NbNi2 [Fd-3m], +1.6% biaxial strain in the (001) plane
functional: PET-OMat-S (machine-learned potential)
strain energy per atom: 5.979 meV/atom
mean in-plane stress σ∥ (positive = tensile): 4.478 GPa

C10H8N6 [P21]
functional: HSE06+D3
a-axis length: 5.498 Å
unit-cell edge length b: 8.990 Å
c-axis length: 10.23 Å
calculated density: 1.397 g/cc
average nearest-neighbor distance ⟨dNN⟩: 1.162 Å
conventional unit-cell parameter β: 93.69 °
experimental value: a = 5.541, b = 8.931, c = 10.292 Å (single crystal, 172 K, single-crystal X-ray diffraction, on the paper's own axes)

cubic NiAgAl2 [Fm-3m, No. 225]
functional: GAM
compression modulus: 125 GPa

trigonal MnWS2Se2 [P-3m1, No. 164]
functional: r2SCAN+rVV10
net magnetic moment μ: 0.5 μ_B/atom